First-principles data

| compound | space group | system | method | remark | result | observed |
|---|---|---|---|---|---|---|
| NbTiMo2 | Imm2 | - | r²SCAN | - | ρ 8.475 g/cm3; average nearest-neighbor distance 2.708 Å; lattice constant a 3.186 Å; b lattice parameter 4.447 Å; length of lattice vector c 9.201 Å; mean Ti-site bond distance (CN = 8) 2.802 Å | - |
| Li2BaSiS4 | I-42m | on the lattice of Li2RaSiS4 | GGA-PBEsol | - | softest optical mode frequency at q = 0 (negative if unstable) 92.32 cm-1; one-third of the trace of the high-frequency dielectric tensor 4.692; mean long-wavelength refractive index 2.166; refractive index difference ne − no 0.020 | - |
| Al3As3GaSb | P3m1, #156 | - | r²SCAN | - | harmonic average of the effective mass of holes over crystal directions 0.262 m_0 | - |
| InAl2As3 | Imm2 | -1.2% biaxial strain in the (001) plane | PET-MAD-S 1.6 (machine-learned potential) | - | atomic volume 24 A^3/atom | - |
| LuTaN2O | Ima2 | on the lattice of LaTaN2O | optB86b-vdW | - | computed Eg 1.6 eV | - |
| Ba2Ga4Te3Se5 | Pm | - | r2SCAN+D4 | - | computed Eg 1.6 eV | - |
| Cd2P3Pb2Sb | C2, #5 | - | AM05 | doubtful: it includes the strain energy of another functional's geometry | ΔHf 0.1 eV/atom | - |
| As2OS2 | P1, #1 | - | rMGGAC | - | effective mass of electrons 0.35 m_0 | - |
| Co2GeMn | Fm-3m, #225 | -0.8% uniaxial strain parallel to [111] | LAK | - | net magnetic moment μ 1.3 Bohr magnetons per atom | unstrained Co2GeMn (Fm-3m): saturation moment per atom 1.267 μB (5 K, SQUID magnetometry) |
| MoNbSSe3 | P3m1, #156 | - | r2SCAN-L | - | electronic DOS in a window of about ±0.2 eV centered on the Fermi energy 0.477 states/eV per atom | - |
| CoNi5 | P-6m2, #187 | - | PET-OMat-S (machine-learned potential) | - | B0 198 GPa | - |
| Ba3Se | R-3m | - | r²SCAN | - | electronic DOS in a window of about ±0.4 eV centered on the Fermi energy 1.209 states/eV per atom | - |
| Ba2Cu2CoO2Se2 | I4/mmm | - | GGA-PBEsol | - | net magnetic moment μ 0.2 Bohr magnetons per atom | - |
| As3Ca2Ge2P | C2, #5 | - | GGA-PBEsol | - | atomic volume 24 A^3/atom | - |
| AgAuAl2O4 | P-6m2 | - | PET-OMat-S (machine-learned potential) | - | G_VRH 71.51 GPa; aggregate Young's modulus Y (VRH) 187.1 GPa; single-crystal elastic constant C11 288.1 GPa; single-crystal elastic constant C12 86.10 GPa; single-crystal elastic constant C13 71.85 GPa; single-crystal elastic constant C33 448.0 GPa | - |
| wurtzite beryllia | - | - | HSE | - | computed Eg 9.6 eV | band gap 10.6 eV |
| Hg2Rh3Sb | P-3m1, #164 | - | GGA-PBEsol | - | electronic DOS in a window of about ±0.2 eV centered on the Fermi energy 0.718 states/eV per atom | - |
| Cd2Zn3O5 | Cm | +2.4% uniaxial strain along [100], other dimensions held | PET-MAD-S 1.6 (machine-learned potential) | without LO-TO splitting | highest-frequency Γ mode without LO–TO splitting 528 cm-1 | - |
| Cd3HgSSe2Te | Cm, #8 | - | LDA | - | atomic volume 28 A^3/atom | - |
| kesterite Cu2ZnSnSe4 | I-4 | +2% biaxial strain in the (001) plane, other dimensions held | HSE | - | computed Eg 0.7 eV | unstrained Cu2ZnSnSe4 (kesterite, I-4): band gap 1.05 eV (direct, at zone centre, diffuse reflectance and transmission) |
| AlLaO8Ta2 | Imm2, #44 | - | r2SCAN+D3(BJ) | - | effective mass of electrons 1.26 m_0 | - |
| AlLaSi2 | P-3m1, #164 | - | HSE | doubtful: it includes the strain energy of another functional's geometry | ΔHf -0.6 eV/atom | - |
| Sc2AuCu | Fm-3m | - | GGA-PBEsol | - | ΔHf -0.6 eV/atom | - |
| C3IN | P21/m, #11 | - | rVV10 | without LO-TO splitting | highest-frequency Γ mode without LO–TO splitting 2248 cm-1 | - |
| stannite-type Cu2HgSnTe4 | - | - | r²SCAN | - | lattice constant a 6.258 Å; length of lattice vector c 12.37 Å; ρ 6.559 g/cm3; average nearest-neighbor distance 2.644 Å; shortest Sn–X distance (X in the first shell) 2.810 Å; d_max from Sn to its first coordination shell 2.810 Å | a = 6.191, c = 12.263 Å (stannite, 300 K), density 6.76 g/cm³ (stannite, 300 K, X-ray) |
| Bi3Br4S4Sb | P1, #1 | under biaxial strain of +2.4% in the (100) plane, other dimensions fixed | SevenNet-0+D3(BJ) (machine-learned potential) | - | softest optical mode frequency at q = 0 (negative if unstable) 28.90 cm-1 | - |
| CdSb2 | P43212, #96 | - | r²SCAN | doubtful: the k-mesh, or the interpolation on it, may be too coarse | one-third of the trace of the high-frequency dielectric tensor 12.24 | - |
| AsMg2P3Sn2 | C2, #5 | under biaxial strain of +2.25% in the (001) plane, other dimensions fixed | HSE | without LO-TO splitting | highest-frequency Γ mode without LO–TO splitting 337 cm-1 | - |
| Au2CdSeSiTe3 | Cm, #8 | - | r²SCAN | - | harmonic average of the effective mass of holes over crystal directions 0.177 m_0 | - |
| Cs4I2O | I4/mmm, #139 | - | r²SCAN | - | ΔHf -1.6 eV/atom | - |
| B2CCaPt2 | I4/mmm, #139 | cell parameters taken from SrPt2B2C | GGA-PBEsol | - | ρab (phonon-limited, 300 K) 20.54 micro-ohm cm; c-axis ρe-ph at room temperature 19.33 micro-ohm cm; dimensionless electron–phonon coupling λel-ph 0.253; electron mean free path at room temperature 16.43 nm | - |
| AlBiCaO | P63mc, #186 | - | GGA-PBEsol | doubtful | total (electronic + ionic) dielectric constant 19 | - |